First-principles data

Q: What does revPBE+D3 give for an isolated sheet of In3GaSe4 (remark: doubtful)?
A: The VBM depth below vacuum is 5.6 eV.

Q: What does GGA-PBEsol give for monoclinic Y2GeSiO7 (#12) (uniaxial ε_[100] = -3%, ε⊥ = 0)?
A: The average nearest-neighbor distance is 1.773 angstrom, the smallest first-neighbour distance of germanium is 1.720 angstrom and the distance from Ge to its farthest first-shell neighbor is 1.749 angstrom.

Q: What does rev-vdW-DF2 give for cubic In (#229)?
A: The volume per atom is 28 Å^3/atom.
Measurements on In (I4/mmm) find a volume of 25.49 Å³/atom (diffraction).

Task: estimate the GGA-PBE result for orthorhombic YCuZn (#44).
Answer: density of states within about 0.2 eV of the Fermi energy 0.810 states/eV per atom

Q: What does GW (G₀W₀@PBE) give for 1T-SnSe2 (P-3m1)?
A: The calculated bandgap is 0.8 eV.
Experimentally, it has a band gap of 1.0 eV (1T layered hexagonal (trigonal), optical absorption).

Q: What does r2SCAN meta-GGA give for monoclinic SnGeGaSb3Te8 (#6)?
A: The density of states within about 0.4 eV of the Fermi energy is 0.369 states/eV per atom.

Q: What does PBE+D3(BJ) give for trigonal ZrPCl (#156) (+0.8% biaxial strain parallel to (0001))?
A: The total (electronic + ionic) dielectric constant is 22.

Task: estimate the HSE06 hybrid DFT result for trigonal HfSSe (#156).
Answer: calculated smallest direct gap 2.404 eV

Task: estimate the RPBE result for monoclinic HfNbO4 (#7) (same cell size and shape as HfVO4) (remark: doubtful: the average over energy may be far from the value at the Fermi level itself, and can even change the other way).
Answer: density of states within about 0.4 eV of the Fermi energy 0.461 states/eV per atom

Task: estimate the CHGNet 0.3.0 (machine-learned potential) result for CoB (Pnma) (-1.5% biaxial strain in the (001) plane).
Answer: volume per atom 8 Å^3/atom
Experimentally, unstrained CoB (Pnma) has a volume of 7.86 Å³/atom (diffraction).

Q: What does HSE06@PBE give for monoclinic HfSi3O8 (#12) (same cell size and shape as GeSi3O8)?
A: The calculated bandgap is 5.7 eV.

Task: estimate the GGA-PBE result for cubic Cs2LiInBr6 (#225).
Answer: calculated smallest direct gap 1.571 eV

Task: estimate the r2SCAN meta-GGA result for monoclinic YSc2N3 (#12) (+1.5% biaxial strain parallel to (001)).
Answer: E(ε) − E(0) 7.625 meV per atom and mean in-plane stress (negative in compression) 6.367 GPa

Task: estimate the GGA-PBE result for an isolated sheet of Mg2GeSe6S.
Answer: effective mass of electrons 0.38 m_e

Task: estimate the GW (G₀W₀@PBEsol) result for alpha-quartz SiO2 (P3221) (+3% uniaxial strain along [1-100]).
Answer: calculated smallest direct gap 9.082 eV
As measured, unstrained SiO2 (P42/mnm) has an optical gap of 8.75 eV (single crystal, 290 K, optical absorption threshold).

Task: estimate the DFT-LDA result for monoclinic Sc2SeTe2 (#8) (remark: doubtful).
Answer: density of states within about 0.2 eV of the Fermi energy 0.242 states/eV per atom

Q: What does GGA-PBEsol give for NbV3O8 (Cm) (spins ferromagnetic)?
A: The volume per atom is 12 Å^3/atom.

Task: estimate the PBE+D3(BJ) result for Hf2TaS5Se (Cm) (+3% biaxial strain in the (001) plane).
Answer: distance from Ta to its farthest first-shell neighbor 2.589 angstrom and strain component in the direction normal to (001) -1.116 %

Task: estimate the r2SCAN meta-GGA result for orthorhombic Ti2MoN3 (#71) (12 GPa).
Answer: density of states within about 0.2 eV of the Fermi energy 0.406 states/eV per atom

Task: estimate the GW (G₀W₀@PBE) result for hexagonal NaZnCO3F (#187) (2 GPa).
Answer: calculated smallest direct gap 4.705 eV

Q: What does GGA-PBE give for stannite Cu2FeSnS4?
A: The ΔEf is -0.3 eV/atom.
Experiment gives it a formation enthalpy of -417.3 kJ/mol (298.15 K, calorimetry of reaction from binary sulfides).

Q: What does GGA-PBE give for monoclinic ZrSn3C4 (#6) (3 GPa)?
A: The density of states within about 0.2 eV of the Fermi energy is 0.290 states/eV per atom.

Q: What does GGA-PBEsol give for orthorhombic Cu2InGaO4 (#44)?
A: The calculated bandgap is 0.5 eV.

Q: What does PBE0@PBE give for monoclinic Sr2CP2Cl2 (#12) (-2% biaxial strain parallel to (001))?
A: The calculated smallest direct gap is 3.046 eV.